Calculated properties

crystal, symmetry, system, theory, remark, result, measured
Zr2Te5, "P21/m, No. 11", -, r2SCAN+rVV10, -, mean atomic volume 30.9 Å^3/atom, -
Fe2RuPdP4, P-1, -, r2SCAN+rVV10, -, E_form -0.47 eV per atom, -
CoScVS4, "P3, No. 143", -, r2SCAN+rVV10, the magnetic order is undecided, total magnetic moment per atom 0.29 μB/atom, -
FeGeTe3, "C2/m, No. 12", -, r2SCAN+rVV10, -, mean atomic volume 27.9 Å^3/atom, -
AgAlI4, "I-4, No. 82", -, r2SCAN, -, compression modulus 8 GPa, -
Ta2ReC2, "I4/mmm, No. 139", -, PBEsol, -, E_form -0.46 eV per atom, -
ZnNi2O4, I41/amd, -, r2SCAN+U, -, theoretical bandgap 0.06 eV, -
Fr5InTe4, I222, -, r2SCAN+rVV10, -, compression modulus 9 GPa, -
Ti2V11Al3, "Pm-3m, No. 221", -, r2SCAN, -, modulus of rigidity 82 GPa; E 205 GPa, -
β-NaFeO2-type MgSiN2, -, -, HSE06, -, E_form -1.25 eV per atom, -
LiMnP(011), "Pnma, No. 62", -, r2SCAN, -, ionization potential 3.55 eV, -
CuFeRu2O6, "R3, No. 146", -, r2SCAN+U, -, mean atomic volume 10.4 Å^3/atom, -
Ni3(PO4)2, R-3m, -, r2SCANh, -, theoretical bandgap 4.21 eV, "Ni3(PO4)2 (P21/c): band gap = 4.74 eV (powder, diffuse reflectance)"
MgSn18S41, "P1, No. 1", -, r2SCAN+rVV10, -, compression modulus 28 GPa, -
BaYCuTe3, "Cmcm, No. 63", -, "an optimally tuned hybrid (PBE-based, with a spin-orbit correction)", -, theoretical band gap indirectness (E_dir − Eg) from the optimally tuned hybrid 0.41 eV, -
Zr5Co2Pd13, "P4/m, No. 83", -, r2SCAN, -, density ρ 10.42 g cm⁻³; energy relative to competing phases 65 meV/atom; cohesive energy Ec 5.26 eV per atom; total density of states (TDOS) at EF 0.23 per eV per atom, -
P3N5, "P21/c, No. 14", -, PBEsol, -, density ρ 2.97 g cm⁻³; energy relative to competing phases 26 meV/atom, "P3N5 (γ, Imm2): density = 3.65 g/cm³"
Hf2Zr2Mn6InGa, "P-3m1, No. 164", -, r2SCAN, -, highest magnetic moment on any atom 3.51 Bohr magnetons; energy of the lowest non-ferromagnetic order relative to the ferromagnetic state -22 meV per magnetic atom, -
CaRuSb2Te6, "P2/m, No. 10", -, r2SCAN, -, mean atomic volume 32.0 Å^3/atom, -
LaSnTaO6, "P21/c, No. 14", -, r2SCAN+rVV10, -, density ρ 7.49 g cm⁻³; energy relative to competing phases 21 meV/atom; cohesive energy Ec 6.69 eV per atom, -
Sc2Re, "Fd-3m, No. 227", -, r2SCAN, the magnetic order is undecided, highest magnetic moment on any atom 0.05 Bohr magnetons; magnetization 0.02 T; magnitude of the spin polarization at the Fermi level 14 %; energy of the lowest non-ferromagnetic order relative to the ferromagnetic state 2 meV per magnetic atom, -
Y2Mg2O5, "P21/m, No. 11", NSP calculation, r2SCAN+U, -, mean atomic volume 12.6 Å^3/atom, -
Ag2SnTe2S(100), "Cmc21, No. 36", -, r2SCAN+rVV10, -, surface energy σ 0.22 J/m², -
Ti6AsSe8, "R-3, No. 148", -, r2SCAN, -, highest magnetic moment on any atom 0.51 Bohr magnetons; magnetization 0.00 T; magnitude of the spin polarization at the Fermi level 0.00 %; energy of the lowest non-ferromagnetic order relative to the ferromagnetic state -17 meV per magnetic atom, -